In experiments on ScSe (Fm-3m), the volume is 20.09 Å³/atom (diffraction). Calculations on B1 ScSe with r2SCAN+rVV10 yield a cell volume per atom of 20.1 Å³ per atom. Calculations on Mg2MnWO6 (R3) with r2SCAN+rVV10 yield a modulus of rigidity (G) of 72 GPa and a Young's modulus E of 185 GPa. With the study of a defect (r2SCAN, against HSE06's band edges), we obtain for Li at an interstitial site in SnGe₂O₆ (C2/c) a defect formation energy for a midgap Fermi level, minimized over the allowed atomic chemical potentials of -1.83 eV and a ΔE_f of the interstitial (E_F at mid-gap, μ of the pure element) of -4.13 eV. With the study of a defect (r2SCAN, against HSE06's band edges, with one trapped carrier's self-interaction removed), we obtain for substitutional Li on the Be site in Be₅Te₃Se₂ (C2) a defect formation energy for a midgap Fermi level, minimized over the allowed atomic chemical potentials of 0.10 eV. With r2SCAN, we obtain for the (112̄0) face of RuBa₄O₆ (R3̄c) a *NH₃ adsorption energy ΔE from r2SCAN of -0.75 eV. Calculations on CdDy₅ (C2/m) with r2SCAN yield a density of 8.58 g/cm3 and an electronic density of states at the Fermi level N(E_F) of 1.11 per eV per atom. With r2SCAN, we obtain for the (20-1) surface of Ni2Rh3 (C2/m) an electron work function of 4.63 eV. With PBEsol, we obtain for a dilute Co impurity in GaTa₃C (Cmcm) an enthalpy of solution of Co substituting for Ga of 0.42 eV, an E_sol(Co_Ga) at the solubility limit of 1.28 eV and a volume change per Co atom substituting for Ga of -3.0 Å^3. Calculations on the (10-1) surface of Ca2ZnIrO6 (P21/c) with r2SCAN yield a surface energy γ of 1.16 J m-2. Calculations on the (301̄) face of Hf₆InN₃ (P2₁/m) with r2SCAN yield a surface energy γ of 1.52 J m-2. Calculations on the (010) face of AgPTe (Pnma) with r2SCAN yield an electron work function of 5.17 eV. Calculations on the (001) face of Zn₁₂Th (I4/mmm) with r2SCAN yield an electron work function of 4.06 eV.